DFT results

LaTeCl in No. 129, uniaxial strain ∥ [110]: -2.4%
functional: PBE0
calculated lowest direct band-gap energy E_dir: 1.720 eV

Hf3SnO8 in No. 38
functional: DFT-LDA
calculated lowest direct band-gap energy E_dir: 2.912 eV

Ga2SeS, sheet
functional: DFT-LDA
calculated lowest direct band-gap energy E_dir: 2.390 eV

GeSi2 in No. 8, P = 4 GPa
functional: HSE
calculated lowest direct band-gap energy E_dir: 1.085 eV

HfSn3S8 in R-3m, on the lattice of TiSn3S8
functional: r²SCAN
calculated lowest direct band-gap energy E_dir: 0.982 eV

BaCdAs2O7 in No. 2
functional: HSE06@PBE
calculated lowest direct band-gap energy E_dir: 4.449 eV

I-AuBr
functional: GGA-PBEsol
calculated lowest direct band-gap energy E_dir: 1.633 eV

calcite-type GaBO3, uniaxial strain ∥ [1-100]: -0.5%
functional: DFT-LDA
calculated lowest direct band-gap energy E_dir: 4.091 eV

AlOCl in No. 59
functional: GLLB-SC
calculated lowest direct band-gap energy E_dir: 9.389 eV

MoSeTe in No. 187, under +5.4% shear between [11-20] and [1-100]
functional: optB88-vdW
remark: doubtful: the gap is so narrow that the bands may be crossed or inverted
calculated lowest direct band-gap energy E_dir: 0.341 eV

BaSrZr2O6 in No. 123
functional: r²SCAN
calculated lowest direct band-gap energy E_dir: 4.092 eV

KTaS3 in R3m, at 2 GPa
functional: MS2
calculated lowest direct band-gap energy E_dir: 1.794 eV

Sb2SeTe2 in No. 160, uniaxial strain ∥ [1-100]: -0.5%
functional: HSE
calculated lowest direct band-gap energy E_dir: 0.338 eV
measured: unstrained Sb2SeTe2 (alloy, R-3m): band gap 0.24 eV (300 K, infrared transmission)

CdSiMoO6 in No. 149
functional: PBE0@PBE
calculated lowest direct band-gap energy E_dir: 4.666 eV

Hf2ZrS6, sheet, +1.5% biaxial strain in its plane
functional: HSEsol
calculated lowest direct band-gap energy E_dir: 2.172 eV

MgZn3Se2Te2 in No. 156, +0.8% isotropic strain within the (0001) plane
functional: PBE+rVV10L+U
calculated lowest direct band-gap energy E_dir: 0.900 eV

CuBr in Pa-3
functional: LAK
calculated lowest direct band-gap energy E_dir: 0.990 eV
measured: CuBr (zincblende, F-43m): band gap 3.07 eV (4 K, two-photon absorption)

LiPSe2 in No. 9, +0.8% isotropic strain within the (100) plane
functional: HSE06@PBE
calculated lowest direct band-gap energy E_dir: 1.600 eV

ZrCoBi in F-43m
functional: GGA-PBEsol
calculated lowest direct band-gap energy E_dir: 1.726 eV

InGaScAlO6 in No. 8, uniaxial strain ∥ [010]: +3%
functional: GLLB-SC
calculated lowest direct band-gap energy E_dir: 4.819 eV

Mg3P2 in No. 224
functional: HSE
calculated lowest direct band-gap energy E_dir: 1.875 eV
measured: Mg3P2 (Ia-3): band gap 1.6 eV (approximate value)

Sc4AlN5 in I4/mmm
functional: HSE06+D3(BJ)-ATM
calculated lowest direct band-gap energy E_dir: 1.107 eV

GeSi2N4 in I-42d
functional: GGA-PBE
calculated lowest direct band-gap energy E_dir: 3.202 eV

TlCl in No. 225
functional: HSE03
calculated lowest direct band-gap energy E_dir: 3.134 eV
measured: TlCl (Pm-3m): smallest direct gap 3.42 eV